Calculated properties

W<sub>2</sub>NiP<sub>3</sub> (space group #12) | PBE | lattice constant a 12.66 Å | lattice constant b 3.258 Å | lattice constant c 8.527 Å | β of the conventional cell 105.0 °
ordered W<sub>0.75</sub>Mo<sub>0.25</sub>S<sub>2</sub> (space group #187), at p = 2 GPa | PBE+D3(BJ) | lattice constant a 3.136 Å | lattice constant c 23.70 Å | density 7.439 g/cm³ | mean distance to the nearest neighbour 2.399 Å | shortest distance from W to its first shell of neighbours 2.401 Å | longest distance from W to its first shell of neighbours 2.401 Å
SiC (space group #51), at p = 4 GPa | r2SCAN | lattice constant a 2.587 Å | lattice constant b 3.407 Å | lattice constant c 4.728 Å | density 3.196 g/cm³ | mean distance to the nearest neighbour 1.751 Å | shortest distance from C to its first shell of neighbours 1.563 Å; vs measured: SiC (4H, P63mc) at ambient pressure: density = 3.2 g/cm³
SnO, free-standing 2D crystal | LDA | lattice constant a 3.731 Å | mean distance to the nearest neighbour 2.204 Å | height between the outermost atoms 2.346 Å
ErCoGe<sub>3</sub> (space group #65) | PBE | lattice constant a 4.096 Å | lattice constant b 21.62 Å | lattice constant c 4.073 Å
CuGaTi<sub>2</sub>O<sub>6</sub> (space group #123) | PBE | lattice constant a 3.862 Å | lattice constant c 7.632 Å | density 4.742 g/cm³ | mean distance to the nearest neighbour 2.069 Å
24R-ZnS | PBE | lattice constant a 3.849 Å | lattice constant c 75.52 Å | density 4.007 g/cm³ | mean distance to the nearest neighbour 2.358 Å | shortest distance from S to its first shell of neighbours 2.357 Å | longest distance from S to its first shell of neighbours 2.362 Å; vs measured: a = 3.82, c = 65.52 Å (21R); ZnS (phase not stated): density = 4.09 g/cm³ (298 K, CVD)
PbHgTe2 (space group R-3m) | r2SCAN | lattice constant a 4.481 Å | lattice constant c 21.69 Å | density 8.758 g/cm³ | mean distance to the nearest neighbour 3.126 Å | shortest distance from Hg to its first shell of neighbours 3.096 Å | longest distance from Hg to its first shell of neighbours 3.096 Å
Sc<sub>2</sub>CuS<sub>3</sub>Se (space group #187) | PBE+D3(BJ) | lattice constant a 3.747 Å | lattice constant c 12.03 Å | density 3.731 g/cm³ | mean distance to the nearest neighbour 2.432 Å | shortest distance from S to its first shell of neighbours 2.164 Å | longest distance from S to its first shell of neighbours 2.469 Å
TiO<sub>2</sub> (space group #152), ε<sub>biax</sub> = -1% in the (0001) plane | PBEsol | lattice constant a 5.655 Å | lattice constant c 6.356 Å | density 2.260 g/cm³ | mean distance to the nearest neighbour 1.806 Å | shortest distance from O to its first shell of neighbours 1.806 Å | longest distance from O to its first shell of neighbours 1.806 Å; vs measured: unstrained TiO2 (rutile, P42/mnm): density = 4.3 g/cm³ (specific gravity)
SrCuSb (space group #194) | r2SCAN | lattice constant a 4.514 Å | lattice constant c 8.897 Å | density 5.774 g/cm³ | mean distance to the nearest neighbour 2.879 Å | shortest distance from Sb to its first shell of neighbours 2.606 Å | longest distance from Sb to its first shell of neighbours 2.606 Å; vs measured: a = 4.527, c = 8.749 Å (295 K, powder XRD)
KLiTa<sub>2</sub>O<sub>6</sub> (space group #146), at p = 6 GPa | PBEsol | lattice constant a 5.414 Å | lattice constant c 13.70 Å | density 7.217 g/cm³ | mean distance to the nearest neighbour 2.017 Å | shortest distance from Ta to its first shell of neighbours 1.925 Å | longest distance from Ta to its first shell of neighbours 2.027 Å
Ga<sub>4</sub>AlPAs<sub>4</sub> (space group #160), ε<sub>biax</sub> = -1% in the (0001) plane | PBEsol | lattice constant a 3.934 Å | lattice constant c 48.92 Å | density 4.835 g/cm³ | mean distance to the nearest neighbour 2.408 Å | shortest distance from P to its first shell of neighbours 2.356 Å | longest distance from P to its first shell of neighbours 2.391 Å
Ba<sub>2</sub>SnTiO<sub>6</sub> (space group #38), uniaxial strain ∥ [001]: +1.5% | PBEsol | lattice constant a 8.000 Å | lattice constant b 5.763 Å | lattice constant c 5.879 Å | density 6.582 g/cm³ | mean distance to the nearest neighbour 2.118 Å | shortest distance from Sn to its first shell of neighbours 2.053 Å
TmNi6Te6Se2 (space group R-3) | PBE | lattice constant a 9.711 Å | lattice constant c 11.53 Å
HfSTe, free-standing 2D crystal | PBEsol | lattice constant a 3.731 Å | mean distance to the nearest neighbour 2.635 Å | height between the outermost atoms 3.201 Å | shortest distance from Hf to its first shell of neighbours 2.515 Å | longest distance from Hf to its first shell of neighbours 2.515 Å
FeAl2O4F (space group P1) | PBE+U | lattice constant a 6.551 Å | lattice constant b 6.556 Å | lattice constant c 7.705 Å
Pb2ZrSnO6 (space group R3m), +0.8% biaxial strain in the (0001) plane | LDA | lattice constant a 5.821 Å | lattice constant c 14.26 Å | density 8.578 g/cm³ | mean distance to the nearest neighbour 2.109 Å | shortest distance from Pb to its first shell of neighbours 2.426 Å | longest distance from Pb to its first shell of neighbours 2.458 Å
ordered Zr<sub>0.5</sub>Ti<sub>0.5</sub>O<sub>2</sub> (space group #115), at p = 4 GPa | PBE | lattice constant a 3.495 Å | lattice constant c 5.201 Å | density 5.308 g/cm³ | mean distance to the nearest neighbour 1.987 Å | shortest distance from Ti to its first shell of neighbours 1.958 Å | longest distance from Ti to its first shell of neighbours 1.958 Å; vs measured: Zr0.5Ti0.5O2 (orthorhombic, Pbcn) at ambient pressure: density = 5.06 g/cm³
Sc<sub>2</sub>AlN<sub>3</sub> (space group #164), uniaxial strain ∥ [0001]: +1.2% | PBE | lattice constant a 3.100 Å | lattice constant c 7.644 Å | density 4.149 g/cm³ | mean distance to the nearest neighbour 2.180 Å | shortest distance from Al to its first shell of neighbours 2.125 Å | longest distance from Al to its first shell of neighbours 2.125 Å
RhCo (space group #187), ε<sub>biax</sub> = +0.5% in the (11-20) plane | PBEsol | lattice constant a 2.627 Å | lattice constant c 4.161 Å | density 10.85 g/cm³ | mean distance to the nearest neighbour 2.573 Å | shortest distance from Rh to its first shell of neighbours 2.573 Å | longest distance from Rh to its first shell of neighbours 2.627 Å
Sr<sub>2</sub>HfTiO<sub>6</sub> (space group #38) | PBE | lattice constant a 8.001 Å | lattice constant b 5.765 Å | lattice constant c 5.819 Å | density 6.156 g/cm³ | mean distance to the nearest neighbour 2.087 Å | shortest distance from Sr to its first shell of neighbours 2.667 Å
PbTi<sub>2</sub>SnO<sub>6</sub> (space group #123) | PBEsol | lattice constant a 5.525 Å | lattice constant c 3.907 Å | density 7.207 g/cm³ | mean distance to the nearest neighbour 2.115 Å
SiS2-type BeCl<sub>2</sub>, ε<sub>biax</sub> = +1.2% in the (001) plane | r2SCAN+D3(BJ) | lattice constant a 5.240 Å | lattice constant b 9.853 Å | lattice constant c 5.196 Å | density 1.978 g/cm³ | mean distance to the nearest neighbour 2.026 Å | shortest distance from Cl to its first shell of neighbours 2.026 Å; vs measured: BeCl2 (Ibam): a = 5.285, b = 9.807, c = 5.227 Å (diffraction, on the paper's own axes); unstrained BeCl2 (α' (metastable, orthorhombic body-centred, SiS2 type), Ibam): density = 1.899 g/cm³